Simulation summary

Q: What does rMS-RPBEl give for an isolated sheet of V2CS2 [P-3m1, #164] (3-layer)?
A: The density of states within about 0.2 eV of the Fermi level is 0.324 states/eV per atom.

Q: What does DFT-HSE06 give for iodine substituting for selenium (site 1 of 3) in Cd4Hg2S3Se3 [Pmm2, #25] (sublattice concentration 1/6) (remark: doubtful: it includes the strain energy of another functional's geometry)?
A: The substitution energy is 1.31 eV.

Task: estimate the PET-OMAD-S (machine-learned potential) result for Ti4BiN2S [P-6m2].
Answer: elastic constant C44 46.69 GPa, Poisson's ratio (Hill average) 0.319, longitudinal speed of sound in a polycrystal 5.604 km/s, transverse speed of sound in a polycrystal 2.888 km/s and elastic Debye temperature 405.5 K

Task: estimate the HSE06+D3(BJ) result for ZrTaNbMoS8 [Pmm2, #25].
Answer: net moment 0.06 μB per atom

Task: estimate the DFT-PBEsol result for phosphorus substituting for oxygen (next to 3 V) in CaV2O5 [P21/m, #11] (sublattice concentration 1/20) (remark: doubtful: it relaxed to a cell whose proportions differ from the given one's by over 8%).
Answer: substitution energy 5.44 eV

Q: What does DFT-HSE06 give for Y substituting for Th (4-fold site) in Th3N4 [R-3m] (1 in 21) (remark: doubtful: it includes the strain energy of another functional's geometry)?
A: The substitution energy is 1.94 eV.

Q: What does r2SCAN+D3(BJ)+SOC give for the (110) face of Ca2Pd6Sb [C2/m, #12] (9.7 Å thin film) (remark: doubtful: it includes the strain energy of another functional's geometry)?
A: The surface energy is 1.54 J/m².

Task: estimate the DFT-PBEsol result for vanadium substituting for nickel (8-fold site) in Ni5Si3 [P63/mcm, #193] (sublattice concentration 1/20).
Answer: substitution energy 0.72 eV

Task: estimate the PBEsol+DMFT result for the (110) face of neodymium chromate(V) (NdCrO4) [I41/amd, #141] (5.1 Å thin film).
Answer: largest lasting moment of a d shell in the paramagnet 0.953 μB, largest instantaneous moment of a d shell 1.780 μB and mass enhancement of the quasiparticles 2.766

Task: estimate the DFT-PBEsol result for the (001) surface of TaNb11 [Immm] (4.9 Å film).
Answer: work function 3.67 eV

Q: What does MVS give for a neutral Mn vacancy in MnCrAlO4 [Imma] (28-atom cell) (remark: doubtful: the moment doesn't fit the electron count, so bands are partly filled on this k-mesh)?
A: The net spin moment of the cell is 4.399 μB and the largest spin moment on one atom is 4.459 μB.

Task: estimate the DSH result for Cs2NiP2S6 [P21/c, #14].
Answer: calculated widest gap near the Fermi level 4.745 eV, calculated gap between filled and empty levels 4.745 eV and largest spin moment on one atom 1.808 μB

Task: estimate the DFT-HSE06 result for the (110) face of Ta5Mn4Fe [P4/mmm, #123] (4.3 Å thin film) (remark: doubtful: it includes the strain energy of another functional's geometry).
Answer: surface energy 2.54 J/m²

Q: What does PET-OMAD-S+D3(BJ) (machine-learned potential) give for AlGa2S3 [Cm, #8]?
A: The bulk modulus is 35 GPa.

Task: estimate the DFT-HSE06 result for TaFePt2 [I4/mmm, #139].
Answer: net moment 0.70 μB per atom

Task: estimate the DFT (LDA) result for IrPdPtAgO6 [R3, #146] (remark: doubtful: it includes the strain energy of another functional's geometry).
Answer: energy of formation -0.67 eV per atom

Q: What does DFT-PBEsol give for CdSnPAs [I212121, #24]?
A: The bulk modulus is 59 GPa.

Q: What does rVV10 give for hydrogen substituting for oxygen (3-fold site) in PdTeO3 [P21/m, #11] (sublattice concentration 1/18)?
A: The net spin moment of the cell is 1 μB and the largest spin moment on one atom is 0.262 μB.

Task: estimate the GW (G0W0 from r2SCAN) result for a neutral oxygen vacancy (site 2 of 5) in Ba2VPO7 [Cm, #8] (supercell of 33 atoms).
Answer: calculated widest gap near the Fermi level 5.502 eV and calculated gap between filled and empty levels 5.502 eV

Q: What does BEEF-vdW give for Y4PtZn2Al [R-3m, #166]?
A: The density of states within about 0.2 eV of the Fermi level is 0.552 states/eV per atom.

Q: What does DFT-HSE06 give for the (010) surface of VMoAs4 [Cm] (9.8 Å film) (remark: doubtful: it includes the strain energy of another functional's geometry)?
A: The surface energy is 1.52 J/m².

Q: What does r2SCAN-L give for an isolated sheet of TaWMoSe6 [Cm, #8] (1-layer)?
A: The work function is 5.28 eV.

In experiments on Co2FeSi (Fm-3m), the ordered moment is 2.6 μB (L2_1 full Heusler, for Fe, 300 K, XMCD at L2).
Task: estimate the DFT (LDA) result for Heusler Co2FeSi.
Answer: density of states within about 0.4 eV of the Fermi level 1.238 states/eV per atom, spin polarisation near the Fermi level -64.97 % and largest spin moment on one atom 2.461 μB

Task: estimate the WC result for the (100) face of Ni7GaP2 [I4/mmm, #139] (3.6 Å thin film).
Answer: calculated band gap 0.00 eV